Calculated properties

When Au5GaBi [P4/mmm] is calculated with r²SCAN, the atomic volume is 20.3 Å^3/atom. In the lab, Si (Fd-3m) shows a volume of 20.02 Å³/atom (298 K, diffraction). When type-V clathrate Si [P63/mmc] is calculated with r²SCAN, the atomic volume is 23.3 Å^3/atom. When ordered Hg0.5Zn0.5S [R3m] is calculated with r²SCAN, the atomic volume is 22.6 Å^3/atom. We ran r²SCAN on Pd9Sc2Ca [R-3m] and found that its atomic volume is 17.5 Å^3/atom. We ran r2SCAN+rVV10 on SnPuInBr6 [P-31c] and found that its atomic volume is 36.9 Å^3/atom. When Ti6BP2 [P-62m] is calculated with r²SCAN, the atomic volume is 14.0 Å^3/atom. When Ni17Sc2 [R-3m] is calculated with r²SCAN, the atomic volume is 11.8 Å^3/atom. We ran r2SCAN+rVV10 on Ce2Tl3KSe6 [C2/m] and found that its atomic volume is 30.6 Å^3/atom.